Computed values

Compound, Space group, Case, Theory, Remark, Result, experiment
Hg2Be3S5, R3m, -, PET-OMat-S (machine-learned potential), -, cell volume per atom 19 Å³/atom, -
Au3Ag3Sn2, #187, on the lattice of Ni3Ag3Sn2, DFT (PBEsol), -, room-temperature resistivity 6 μΩ cm, -
ilmenite-type LiNbO3, R-3, "+2% biaxial strain in the (11-20) plane, other dimensions held", DFT (PBEsol), without LO-TO splitting, ω_max(Γ) 765 1/cm, "unstrained LiNbO3 (R-3): highest zone-centre phonon 738 cm⁻¹ (powder, Raman scattering)"
MgSb2, Immm, -, DFT (PBEsol), -, heat of formation -0.1 eV per atom, -
Na2ScPS4, #10, -, DFT (PBEsol), without LO-TO splitting, ω_max(Γ) 364 1/cm, -
ErIrSi3, I4mm, -, SevenNet-0 (machine-learned potential), -, c44 26.59 GPa; Voigt-Reuss-Hill Poisson ratio ν_VRH 0.403; longitudinal wave speed cL in a polycrystal 4.364 km/s; transverse elastic wave velocity in the polycrystal 1.761 km/s; ΘD (elastic) 230.8 K, -
MgHg2S3, #36, -, HSE06 hybrid DFT, -, cell volume per atom 25 Å³/atom, -
BaPbZr2O6, Imm2, -, r2SCAN meta-GGA, -, heat of formation -3.2 eV per atom, -
In3Al4SbAs6, Cm, -, HSE06 hybrid DFT, -, conduction-band effective mass 0.09 mₑ, -
K2Li4LaAcAs4, #12, -, r2SCAN meta-GGA, -, direction-averaged optical dielectric constant 7.719; directionally averaged long-wavelength refractive index 2.778, -
Sr2BiH2, I4/mmm, -, HISS, -, calculated band gap 0.0 eV, -
rutile GeO2, P42/mnm, -, r2SCAN meta-GGA, -, a 4.411 Å; c lattice constant 2.870 Å; mass density 6.223 g/cm^3; average nearest-neighbor distance 1.877 Å; average distance between Ge and its 6 nearest neighbours 1.888 Å, "a = 4.407, c = 2.862 Å (diffraction), density 6.24 g/cm³ (tetragonal)"
Mg2Cd5Se2Te5, #160, -, mBEEF, -, mh* (harmonic average over directions) 0.319 mₑ, -
Cu2CdSnS2Se2, #42, -, optB86b-vdW, doubtful: the gap is so narrow that the bands may be crossed or inverted, calculated lowest direct bandgap 0.034 eV, -
B2 PdCu, -, -1% biaxial strain in the (111) plane, HISS, without LO-TO splitting, ω_max(Γ) 222 1/cm, -
In2Te, #164, -, DFT (PBEsol), -, cell volume per atom 30 Å³/atom, -
HgCd3S3Se, #160, -, HSE06 hybrid DFT, -, calculated lowest direct bandgap 1.177 eV, -
lead dioxide (PbO2), #58, -, r2SCAN meta-GGA, -, frequency of the lowest Γ-point optical mode (negative values denote imaginary frequencies) 51.78 1/cm, -
NaSrLaBr6, #143, -, HSE06 hybrid DFT, -, bulk elastic modulus 31 GPa, -
Mg2Pb3S3Se2, #166, +1% biaxial strain in the (10-10) plane, HSE06 hybrid DFT, -, frequency of the lowest Γ-point optical mode (negative values denote imaginary frequencies) 31.72 1/cm, -
In2Ga2SSe3, #6, -, PET-OMat-S+D3(BJ) (machine-learned potential), -, cell volume per atom 26 Å³/atom, -
Au2Cu, #2, -, WC, -, DOS near EF (about ±0.4 eV) 0.285 states/eV per atom, -
HgZn4S5, I-4, "+1.6% biaxial strain in the (001) plane, other dimensions held", DFT (PBEsol), -, energy difference ΔE with respect to the unstrained lattice 5.022 meV/atom; average in-plane stress (σxx + σyy)/2 (tensile > 0) 2.399 GPa, -
LaAg2GeSi, #107, +2.4% biaxial strain in the (001) plane, r2SCAN meta-GGA, -, cell volume per atom 21 Å³/atom, -
CaZnSi, #109, -, SevenNet-l3i5 (machine-learned potential), -, heat of formation -0.4 eV per atom, -
TiVSi, #129, -1% uniaxial strain along [100], MACE-MPA-0 (machine-learned potential), without LO-TO splitting, ω_max(Γ) 375 1/cm, -
two-layer pseudowollastonite (calcium metasilicate), #15, "+2% biaxial strain in the (001) plane, other dimensions held", GW (G0W0@r2SCAN), -, calculated band gap 7.3 eV, -
Al5N2P3, #160, -, HSE03, -, bulk elastic modulus 112 GPa, -
Sc2Pd2Zn, C2/m, -, HSE06 hybrid DFT, -, cell volume per atom 18 Å³/atom, -
Sr2MnPbTe4, P2/m, -, DFT (PBEsol), -, Voigt–Reuss–Hill shear modulus 22.25 GPa; Hill-averaged Young's modulus 56.79 GPa; maximum spin magnetic moment on a single atom 4.503 Bohr magnetons; Voigt-Reuss-Hill Poisson ratio ν_VRH 0.276; longitudinal wave speed cL in a polycrystal 3.436 km/s; transverse elastic wave velocity in the polycrystal 1.911 km/s, -
SnCl3Br, #31, -, rVV10, -, calculated band gap 2.2 eV, -
KGaF3, P-1, -, SCAN, doubtful: it includes the strain energy of another functional's geometry, heat of formation -2.8 eV per atom, -